Within PET-OMat-S (machine-learned potential), orthorhombic TiPd in Pmma, #51 (with the lattice vectors of TiAg) (remark: without LO-TO splitting) is found to have a top zone-centre optical mode of 180 cm⁻¹. tetragonal Ba₂InO₃F in P4/nmm, #129 was studied in r2SCAN+D3(BJ), where its ΔE_f equals -2.9 eV atom⁻¹. tetragonal LaSn₂Sb in P4/mmm, #123 was studied in HSE06 hybrid DFT, where its calculated bandgap equals 0.0 eV. TiMoCu in P4/nmm (+0.75% biaxial strain in the (100) plane) was studied in AM05, where its N(E) within ~0.2 eV of E_F equals 0.545 states/eV per atom. Within HSE06 hybrid DFT, tetragonal TaZnBi in I4/mmm, #139 is found to have a bulk elastic modulus of 84 GPa. hcp Al in P63/mmc (+1.6% uniaxial strain along [0001]) was studied in vdW-DF2, where its N(E) within ~0.2 eV of E_F equals 0.431 states/eV per atom, its Fermi velocity averaged over the Fermi surface equals 15.23 10⁵ m/s and its σ (uniaxial, tension positive) equals 1.095 GPa. Within N12-SX, SiSe in Cmc21 is found to have a calculated smallest direct gap of 1.143 eV. Within HSEsol, CuInTe2 in Cm is found to have a N(E) within ~0.4 eV of E_F of 0.049 states/eV per atom. Within HSE06 hybrid DFT, orthorhombic RbCaAuS₂ in Cmme, #67 (remark: without LO-TO splitting) is found to have a top zone-centre optical mode of 348 cm⁻¹. Within DFT (PBEsol), tetragonal InGa₂P₂As in I4̄m2, #119 (at 2 GPa) is found to have a volume of 22 Å³ per atom. alpha-quartz GeO₂ (+3% biaxial strain parallel to (0001)) was studied in HSE06 hybrid DFT, where its lowest Γ-point phonon frequency excluding acoustic modes (imaginary reported as negative) equals 107.5 cm⁻¹. triclinic Hg₃Sb₂I₂ in P1̄, #2 was studied in vdW-DF3-opt2, where its ΔE_f equals -0.2 eV atom⁻¹. Within DFT (PBEsol), rhombohedral Sc₅Al₂N₇ in R3̄m, #166 (+0.5% biaxial strain parallel to (0001)) is found to have a volume of 10 Å³ per atom. tetragonal Cd₅S₃Se₂ in I4̄m2, #119 was studied in HSE06 hybrid DFT, where its calculated smallest direct gap equals 1.754 eV. Within PBEsol+D3(BJ), cubic Mg₃HgSe₄ in P4̄3m, #215 ((111) in-plane biaxial strain of +2.4%, no out-of-plane cell relaxation) is found to have an energy relative to the unstrained structure of 10.75 meV/atom and an average of the two in-plane principal stresses (tension taken as positive) of 2.555 GPa. Within DFT (PBEsol), NbW2TiC4 in Cmm2 is found to have a calculated bandgap of 0.0 eV. orthorhombic W₂CoNi in Pmm2, #25 (with the lattice vectors of W₂RuNi) was studied in r2SCAN meta-GGA (remark: without LO-TO splitting), where its top zone-centre optical mode equals 223 cm⁻¹. Within DFT-LDA, Al3Ni2 in Immm (+1% biaxial strain in the (100) plane) is found to have a N(E) within ~0.2 eV of E_F of 0.432 states/eV per atom. Nb2Mn3Sn in R-3m was studied in r2SCAN meta-GGA, where its volume equals 16 Å³ per atom. hexagonal YZrB₄ in P6/mmm, #191 (periodic 1/1 multilayer) was studied in optB88-vdW, where its N(E) within ~0.4 eV of E_F equals 0.243 states/eV per atom. Within r2SCAN+SOC, FeB-type HfSi in Pnma (at 7.5 GPa) is found to have a volume of 16 Å³ per atom. In the lab, HfSi (Pnma) at ambient pressure shows a volume of 16.97 Å³/atom (diffraction). Within r2SCAN+SOC, rhombohedral ZrHfC₂ in R3m, #160 is found to have a calculated bandgap of 0.5 eV. tetragonal MoAl₄ in I4/m, #87 was studied in r2SCAN meta-GGA, where its volume equals 15 Å³ per atom. orthorhombic MgCd₃F₈ in Immm, #71 was studied in WC (remark: doubtful: it includes the strain energy of another functional's geometry), where its ΔE_f equals -2.5 eV atom⁻¹.